Calculated properties

| compound | symmetry | system | expt. | functional | remark | result |
|---|---|---|---|---|---|---|
| Cd1 P1 Sb1 Sn1 | I2_12_12_1 | - | - | r2SCAN0 | - | calculated largest eigenvalue gap in the neighborhood of the Fermi level 1.232 eV; calculated HOMO-LUMO gap 1.232 eV |
| Cs1 S2 Sc1 | R3m | phosphorus at the sulfur position (PS) (site 2 of 2), 1/14 substitution | - | RS-DDH | doubtful | calculated largest eigenvalue gap in the neighborhood of the Fermi level 1.342 eV |
| MgAl2O4 spinel | Fd-3m | In substituting for Al, 1 in 16 | - | TM | - | calculated largest eigenvalue gap in the neighborhood of the Fermi level 4.755 eV; calculated HOMO-LUMO gap 4.755 eV |
| Se2 Te1 Y2 | Immm | - | - | evGW0@r2SCAN | - | calculated largest eigenvalue gap in the neighborhood of the Fermi level 2.699 eV; calculated HOMO-LUMO gap 2.699 eV |
| Cd1 Se3 Te3 Zn5 | Cm | antimony at the selenium position (SbSe) (site 2 of 3), 1/9 substitution | - | r2SCAN+D3(BJ) | - | calculated largest eigenvalue gap in the neighborhood of the Fermi level 0.993 eV; calculated HOMO-LUMO gap 0.000 eV |
| ordered Sc0.5In0.25Ga0.25N | Pmmm | carbon at the nitrogen position (CN) (next to 2 Ga and 4 Sc), 1/16 substitution | - | r²SCAN | - | calculated largest eigenvalue gap in the neighborhood of the Fermi level 0.574 eV; calculated HOMO-LUMO gap 0.000 eV |
| BSe | - | sheet | - | HSE | - | calculated largest eigenvalue gap in the neighborhood of the Fermi level 3.542 eV; calculated HOMO-LUMO gap 3.542 eV |
| silver indium selenide | R-3m | lead at the silver position (PbAg), 1/7 substitution | undoped AgInSe2 (chalcopyrite, I-42d): band gap = 1.2 eV (direct) | r²SCAN | - | calculated largest eigenvalue gap in the neighborhood of the Fermi level 0.452 eV; calculated HOMO-LUMO gap 0.000 eV |
| BaYCuTe3 | Cmcm | As substituting for Te (6-fold site), 1 in 18 | - | HSE | - | calculated largest eigenvalue gap in the neighborhood of the Fermi level 1.150 eV; calculated HOMO-LUMO gap 0.000 eV |
| ordered BeZn2Se0.5Te2.5 | Cm | neutral selenium antisite on the tellurium site (SeTe) (site 2 of 5), supercell size: 36 atoms | - | r²SCAN | - | calculated largest eigenvalue gap in the neighborhood of the Fermi level 1.975 eV; calculated HOMO-LUMO gap 1.975 eV |
| strontium pyrotantalate | C2/m | nitrogen at the oxygen position (NO) (3-fold site), 1/21 substitution | undoped Sr2Ta2O7 (Cmcm): band gap = 4.6 eV | r²SCAN | - | calculated largest eigenvalue gap in the neighborhood of the Fermi level 2.604 eV; calculated HOMO-LUMO gap 1.343 eV |
| magnesium orthosilicate | P-3m1 | rhodium at the magnesium position (RhMg) (site 1 of 2), 1/12 substitution | undoped Mg2SiO4 (Pnma): optical gap = 8.4 eV (optical absorption and reflectivity) | HSE | doubtful | calculated largest eigenvalue gap in the neighborhood of the Fermi level 2.375 eV |
| F4 Mn1 Zn1 | Pnc2 | neutral manganese self-interstitial (Mn_i), supercell size: 24 atoms | - | r2SCAN0 | not the ground state | calculated largest eigenvalue gap in the neighborhood of the Fermi level 4.920 eV; calculated HOMO-LUMO gap 4.920 eV; total spin magnetic moment of the cell 25 μB; max. atomic spin moment ms 4.470 μB |
| ordered BeSe0.5Te0.5 | I-42d | sulfur at the selenium position (SSe), 1/16 substitution | - | DSH | - | calculated largest eigenvalue gap in the neighborhood of the Fermi level 3.317 eV; calculated HOMO-LUMO gap 3.317 eV |
| Ir1 O6 Sr4 | R-3c | arsenic at the oxygen position (AsO), 1/24 substitution | - | HSE | doubtful | calculated largest eigenvalue gap in the neighborhood of the Fermi level 1.063 eV |
| In8PAs3Sb4 | R3m | - | - | B1WC | doubtful: the k-mesh, or the interpolation on it, may be too coarse | calculated largest eigenvalue gap in the neighborhood of the Fermi level 0.355 eV; calculated HOMO-LUMO gap 0.355 eV |
| MgMn2P2O8F2 | P-1 | neutral Mn vacancy (site 1 of 2), 30-atom cell | - | HSE | - | calculated largest eigenvalue gap in the neighborhood of the Fermi level 1.821 eV; calculated HOMO-LUMO gap 1.821 eV; total spin magnetic moment of the cell 3 μB; max. atomic spin moment ms 2.763 μB |
| thortveitite-type indium germanate | - | phosphorus at the indium position (PIn), 1/6 substitution | undoped In2Ge2O7 (C2/m): band gap = 4.43 eV | HSE | - | calculated largest eigenvalue gap in the neighborhood of the Fermi level 2.794 eV; calculated HOMO-LUMO gap 2.794 eV |
| Ag1 C1 N1 O1 | P2_1/m | - | - | HSE06+D3(BJ) | - | calculated largest eigenvalue gap in the neighborhood of the Fermi level 3.309 eV; calculated HOMO-LUMO gap 3.309 eV |
| Rb2Li2ZrTe4 | C2 | - | - | HSE | - | calculated largest eigenvalue gap in the neighborhood of the Fermi level 2.331 eV; calculated HOMO-LUMO gap 2.331 eV |
| Na2CdGe2S6 | Cc | Mg substituting for Cd, 1 in 4 | - | HSE | - | calculated largest eigenvalue gap in the neighborhood of the Fermi level 3.540 eV; calculated HOMO-LUMO gap 3.540 eV |
| ordered In0.125Ga0.875As | Pm | neutral indium antisite on the gallium site (InGa) (site 2 of 7), supercell size: 32 atoms | - | HSE | - | calculated largest eigenvalue gap in the neighborhood of the Fermi level 1.107 eV; calculated HOMO-LUMO gap 1.107 eV |
| ordered Cd0.25Zn0.75Se | Pmm2 | neutral zinc vacancy (VZn) (site 1 of 2), supercell size: 32 atoms | Cd0.25Zn0.75Se (alloy, F-43m): band gap = 2.46 eV (film, 15 K, photoluminescence) | DD-RSH-CAM | doubtful: a hybrid seldom loses a moment, so this one has probably kept a false state from its start | calculated largest eigenvalue gap in the neighborhood of the Fermi level 2.166 eV; calculated HOMO-LUMO gap 0.000 eV; total spin magnetic moment of the cell 0.000 μB; max. atomic spin moment ms 0.000 μB |
| zinc blende cadmium sulfide | - | silicon at the sulfur position (SiS), 1/16 substitution | undoped CdS (cubic, F-43m): band gap = 2.5 eV (298 K) | r²SCAN | - | calculated largest eigenvalue gap in the neighborhood of the Fermi level 0.560 eV; calculated HOMO-LUMO gap 0.000 eV |
| La2 O9 Si1 Ti2 | C2/m | - | - | HSE | - | calculated largest eigenvalue gap in the neighborhood of the Fermi level 4.244 eV; calculated HOMO-LUMO gap 4.244 eV |
| Li2MgGeS4 | I-4 | neutral S vacancy, 32-atom cell | - | PBE0-1/3 | - | calculated largest eigenvalue gap in the neighborhood of the Fermi level 4.390 eV; calculated HOMO-LUMO gap 4.390 eV |
| Cr1 Cs1 Te2 | R3m | neutral chromium vacancy (VCr), supercell size: 28 atoms | - | MVS | - | calculated largest eigenvalue gap in the neighborhood of the Fermi level 0.466 eV; calculated HOMO-LUMO gap 0.000 eV |
| Cl6 Li1 Sb1 Tl2 | C2/m | tin at the antimony position (SnSb), 1/4 substitution | - | HSE06+SOC | - | calculated largest eigenvalue gap in the neighborhood of the Fermi level 1.518 eV; calculated HOMO-LUMO gap 0.952 eV; total spin magnetic moment of the cell 1 μB; max. atomic spin moment ms 0.365 μB; magnitude of the largest atomic orbital magnetic moment 0.001 μB |
| Br1 H3 O1 | - | neutral bromine vacancy (VBr) in a sheet, supercell size: 35 atoms | - | HISS | - | calculated largest eigenvalue gap in the neighborhood of the Fermi level 4.155 eV; calculated HOMO-LUMO gap 1.778 eV; total spin magnetic moment of the cell 1 μB; max. atomic spin moment ms 0.027 μB |
| Ge6 Se5 Te1 | Cm | - | - | HSE06@PBE | - | calculated largest eigenvalue gap in the neighborhood of the Fermi level 0.692 eV; calculated HOMO-LUMO gap 0.692 eV |
| Ba1 K2 S4 Th1 | P2/m | antimony at the sulfur position (SbS) (next to 2 Ba, 3 K and 1 Th), 1/16 substitution | - | r2SCAN+D4 | - | calculated largest eigenvalue gap in the neighborhood of the Fermi level 0.936 eV; calculated HOMO-LUMO gap 0.517 eV |
| As1 In6 P5 | C2 | neutral indium vacancy (VIn) (site 2 of 3), supercell size: 36 atoms | - | HSE | - | calculated largest eigenvalue gap in the neighborhood of the Fermi level 1.039 eV; calculated HOMO-LUMO gap 0.000 eV |